Simulation summary

Pt-Rh-Al compound PtRhAl2 (space group Fm-3m) by PET-OMAD-S (machine-learned potential) => heat of formation -0.99 eV per atom
Ag3PSe4 (space group P-43m) by DFT (LDA) => atomic volume 24.2 Å³/atom
scheelite WSrO4 by r²SCANh => computed energy band gap 5.70 eV
LaCaAsSe (space group R3m) by DFT-PBEsol => directionally averaged hole effective mass (harmonic mean) 0.569 m_e, modulus of rigidity (Hill average) 35.06 GPa, VRH Young's modulus 87.29 GPa, single-crystal elastic constant C11 105.8 GPa, single-crystal elastic constant C12 31.71 GPa
Ba2HFI2 (space group P-4m2) by WC => CBM effective mass 0.51 m_e
YLiSe2 (yttrium lithium selenide) (space group P-3m1) by hybrid DFT (HSE06) => computed energy band gap 2.29 eV
Hg3Zn4S7 (space group I-4m2) by PET-OMAD-S (machine-learned potential) => lowest zone-center optical phonon frequency (negative if imaginary) 25.88 1/cm, average lattice thermal conductivity at 300 K 3.248 W m-1 K-1, lattice thermal conductivity perpendicular to the c axis at 300 K 4.062 W m-1 K-1, mean phonon thermal conductivity κ_ph at 300 K, excluding phonon-isotope scattering 3.318 W m-1 K-1
Ba2ScTaO6 (barium scandium tantalum oxide) (space group P4/mmm) by hybrid DFT (HSE06) => heat of formation -3.34 eV per atom
Ti-Au compound TiAu3 (space group Pm-3m) by DFT (r2SCAN) (remark: doubtful) => maximum site-projected spin moment 1.451 μB
NaIrS2 (space group R3m) by DFT-PBEsol => computed direct gap E_g,dir 0.948 eV
HfWTiN3 (hafnium tungsten titanium nitride) (space group P-3m1) by DFT-PBEsol => single-crystal elastic constant C33 438.5 GPa, single-crystal elastic constant C44 219.6 GPa, polycrystalline Poisson's ratio ν (Hill average) 0.310, v_L (polycrystal) 6.380 km s⁻¹, v_t (polycrystal) 3.349 km s⁻¹, θ_D from elastic constants 514.1 K
Al2PBi (space group I-42d), ε_[001] = +3%, uniaxial by r²SCAN+D3(BJ) => computed energy band gap 1.33 eV
eta-AuSn4 (space group Ccce) by hybrid DFT (HSE06) => lowest zone-center optical phonon frequency (negative if imaginary) 33.41 1/cm
ordered Hf0.5Zr0.5S2 (space group C2/m), ε_[010] = -1.5%, uniaxial by HSE06+D3(BJ) => computed direct gap E_g,dir 1.703 eV
ordered Sc0.5Al0.5N (space group P4/mmm) by N12 => lowest zone-center optical phonon frequency (negative if imaginary) 193.1 1/cm
AlNaCs2Br3F3 (space group Fmm2) by DFT (r2SCAN) => average high-frequency dielectric constant 2.484, isotropically averaged refractive index n(λ → ∞) 1.576
MgZnSnO4 (magnesium zinc tin oxide) (space group Imma) by DFT (r2SCAN) => CBM effective mass 0.28 m_e
Sn2Ge2SSe3 (space group R3m), ε_[11-20] = -1.5%, uniaxial by MACE-MPA-0 (machine-learned potential) (remark: without LO-TO splitting) => highest phonon wavenumber at q = 0 (without LO–TO splitting) 225 1/cm
VNb2N3 (vanadium niobium nitride) (space group Cm) by hybrid DFT (HSE06) (remark: doubtful: it includes the strain energy of another functional's geometry) => heat of formation -1.25 eV per atom
LiBaScAs2 (lithium barium scandium arsenide) (space group I-4m2) by r²SCAN0 => computed direct gap E_g,dir 2.425 eV
GaAl2N3 (gallium aluminum nitride) (space group Imm2), pressure: 9 GPa by PET-MAD-S 1.6 (machine-learned potential) => average lattice thermal conductivity at 300 K 134.2 W m-1 K-1, mean phonon thermal conductivity κ_ph at 300 K, excluding phonon-isotope scattering 142.4 W m-1 K-1
Na2ScInBr6 (sodium scandium indium bromide) (space group R3) by DFT (LDA) => heat of formation -1.68 eV per atom
AlB2P2Sb (space group P3m1) by PET-OMat-S (machine-learned potential) => atomic volume 17.0 Å³/atom
full-Heusler SnCo2Sc, +3% isotropic strain within the (001) plane by DFT-PBEsol => electronic DOS in a window of about ±0.2 eV centered on the Fermi energy 0.438 states/eV per atom, mean Fermi speed 3.607 10⁵ m/s, degree of spin polarisation around E_F 72.41 %, maximum site-projected spin moment 0.636 μB, E_strain 19.80 meV atom⁻¹, mean in-plane stress σ_∥ (positive = tensile) 7.072 GPa; vs experiment: unstrained SnCo2Sc (Fm-3m): ordered moment = 0.55 μB (for Co, magnetization at 5 K)
Cr-Co compound CrCo5 (space group P4/mmm) by MS-B86bl => electronic DOS in a window of about ±0.2 eV centered on the Fermi energy 0.751 states/eV per atom, degree of spin polarisation around E_F -22.17 %, maximum site-projected spin moment 1.823 μB
SnSbO2I (space group I4mm) by DFT-PBEsol => static relative permittivity 66.1
ordered W0.5Mo0.5Te2 (space group P-6m2) by hybrid DFT (HSE06) => computed energy band gap 1.31 eV
Al2Ga2PAs3 (space group Fmm2), +0.75% isotropic strain within the (001) plane by DFT (r2SCAN) => atomic volume 22.4 Å³/atom
Mg2CdSe2Te (space group Cmc2_1) by DFT (r2SCAN) => computed direct gap E_g,dir 2.455 eV
Ta6PdSb (space group Pm-3) by DFT-PBEsol => electronic DOS in a window of about ±0.2 eV centered on the Fermi energy 1.431 states/eV per atom
ScWN3 (space group P21/m) by DFT (LDA) => CBM effective mass 0.44 m_e
ordered In0.6Al0.4Sb (space group Cm) by DFT (r2SCAN) => atomic volume 32.7 Å³/atom